Simulation summary

Crystal & Symmetry & Functional & Calculated E_gap [eV] & lab value \\
\hline
BCuS2 & P-4m2 & r2SCAN & 0.9 & BCuS2 (I-42d): band gap = 3.61 eV (powder, UV-Vis diffuse reflectance) \\
RbB2F7 & C2 & HSE06 & 10.1 & - \\
GeSe3Tl & Cc & r2SCAN+rVV10 & 1.5 & - \\
InMgPt & P63/mmc & r2SCAN & 0.0 & - \\